DFT results

Task: estimate the HSE06 hybrid DFT result for Ag3ScAs2O8 (space group No. 12) (under biaxial strain of +1.6% in the (100) plane).
Answer: a 8.981 Å, unit-cell parameter b 5.876 Å, c 7.369 Å, theoretical density 5.537 g/cm3, average nearest-neighbor distance ⟨dNN⟩ 1.844 Å and shortest Sc–X distance (X in the first shell) 2.081 Å

Task: estimate the r2SCAN meta-GGA result for Co3V (space group No. 194) (under biaxial strain of -3% in the (0001) plane).
Answer: a 4.776 Å, c 12.18 Å, theoretical density 9.431 g/cm3, average nearest-neighbor distance ⟨dNN⟩ 2.370 Å, shortest V–X distance (X in the first shell) 2.388 Å and d_max from V to its first coordination shell 2.499 Å
In experiments on unstrained Co3V (P63/mmc), a = 5.032, c = 12.27 Å (diffraction).

Task: estimate the r2SCAN meta-GGA result for Al6PtCoRu4 (space group No. 123) (under biaxial strain of -1% in the (001) plane).
Answer: a 2.954 Å, c 17.83 Å, theoretical density 8.755 g/cm3, average nearest-neighbor distance ⟨dNN⟩ 2.538 Å, shortest Pt–X distance (X in the first shell) 2.659 Å and d_max from Pt to its first coordination shell 3.023 Å

Q: What does r2SCAN meta-GGA give for Ga3Sr4Ge (space group No. 25)?
A: The a is 4.363 Å, the unit-cell parameter b is 4.730 Å, the c is 11.86 Å, the theoretical density is 4.290 g/cm3 and the average nearest-neighbor distance ⟨dNN⟩ is 2.984 Å.

Q: What does r2SCAN meta-GGA give for TiRuBi2O6 (space group No. 12) (P = 16 GPa)?
A: The a is 5.691 Å, the unit-cell parameter b is 5.358 Å, the c is 7.615 Å, the theoretical density is 9.520 g/cm3, the average nearest-neighbor distance ⟨dNN⟩ is 2.006 Å and the shortest O–X distance (X in the first shell) is 1.879 Å.

Q: What does r2SCAN meta-GGA give for ScFe5 (space group P6/mmm)?
A: The a is 4.933 Å, the theoretical density is 6.429 g/cm3, the average nearest-neighbor distance ⟨dNN⟩ is 2.512 Å, the shortest Fe–X distance (X in the first shell) is 2.444 Å and the d_max from Fe to its first coordination shell is 2.466 Å.

Task: estimate the r2SCAN meta-GGA result for Zr8SiC3 (space group No. 166) (P = 8 GPa).
Answer: a 6.610 Å, c 16.87 Å, theoretical density 6.194 g/cm3, average nearest-neighbor distance ⟨dNN⟩ 2.298 Å, shortest Zr–X distance (X in the first shell) 2.273 Å and d_max from Zr to its first coordination shell 2.493 Å

Task: estimate the r2SCAN meta-GGA result for Fe4PdCo2 (space group No. 107) (under biaxial strain of +0.8% in the (110) plane).
Answer: a 2.848 Å, c 21.05 Å, theoretical density 8.713 g/cm3, average nearest-neighbor distance ⟨dNN⟩ 2.462 Å, shortest Fe–X distance (X in the first shell) 2.408 Å and d_max from Fe to its first coordination shell 2.939 Å